First-principles data

compound & symmetry & system & functional & remark & magnetization M [μB per atom] & experimental value \\
\hline
orthorhombic MnFe$_{8}$Pd$_{2}$Ni & Pmm2 & +2.4% uniaxial strain along [001] & r²SCAN & - & 2.26 & - \\
NiMnO2F2 & Cmmm & - & rVV10 & not the ground state & 0.83 & - \\
hexagonal AgCeCu$_{2}$ & P6$_{3}$/mmc & - & r²SCAN & - & 0.22 & - \\
rhombohedral C$_{6}$H$_{18}$Cr$_{2}$N$_{12}$ & R$\bar{3}$ & - & HSE & - & 0.16 & - \\
Ti2SiCrC4 & P3m1 & on the lattice of Ti2SiMoC4 & HSE & - & 0.25 & - \\
Pb2FeMoO6 & P4/mmm & - & r²SCAN & doubtful & 0.40 & - \\
tetragonal Ba$_{2}$NiO$_{2}$F$_{2}$ & I4/mmm & - & AM05+U & doubtful: the run may have ended in a false, metastable or unconverged electronic or spin state & 0.11 & - \\
Mn3Ru3Pt2Ni2 & P4mm & - & GGA-PBEsol & not the ground state & 0.99 & - \\
orthorhombic MnB & Cmcm & -0.8% biaxial strain in the (010) plane & LDA & doubtful: the pseudopotential, basis or grid may have caused an error & 0.87 & unstrained MnB (Cmcm): saturation moment per atom = 0.77 μB (10 K, vibrating-sample magnetometry) \\
Hf2Ti2Mn3Ir & Pmmm & - & BEEF-vdW & - & 0.13 & - \\
tetragonal Pt$_{4}$NiCu$_{5}$ & P4/mmm & - & LDA & - & 0.04 & - \\
orthorhombic Mn$_{5}$PtPdNi$_{3}$ & Amm2 & - & r²SCAN & - & 2.31 & - \\